Computed values

At the DFT-r2SCAN level, triclinic bismuth copper sulfide BiCuS in P1, No. 1 shows a density of 7.06 g/cm³, an energy above competing phases of 75 meV/atom, a cohesive energy of 3.21 eV/atom and a states at Fermi level of 0.09 per eV per atom.
At the DFT-r2SCAN level, La2Zr3Ge4 in P21/c shows an energy of formation of -0.94 eV/atom.
According to the study of doping limits (r²SCAN, against HSE06's band edges), triclinic samarium bismuth oxide Sm3Bi5O12 in P1, No. 1 has a n-type doping limit below the conduction-band bottom of 1.87 eV and a p-type doping limit above the valence-band top of 0.80 eV.
According to QSGW with the vertex, monoclinic magnesium zinc telluride MgZn2Te3 in Cc, No. 9 has a band gap by QSGW with the vertex of 3.13 eV and a least direct gap by QSGW with the vertex of 3.13 eV.
According to rev-vdW-DF2, tetragonal BiOS in I4/mmm, No. 139 has an energy of formation of -0.90 eV/atom.
Experiment gives La5Si4 (P41212) a volume of 27.78 Å³/atom (diffraction). According to DFT-r2SCAN, La5Si4 in P41212 has a volume of 28.4 Å³/atom.
According to r²SCAN+rVV10, the (100) surface of Cu2GeTeSe2 in Imm2 has a surface energy of 0.48 J/m2.
According to DFT-r2SCAN, a tetragonal barium palladium arsenide BaPd2As2(112) slab in I4/mmm, No. 139 has a work function of 3.55 eV.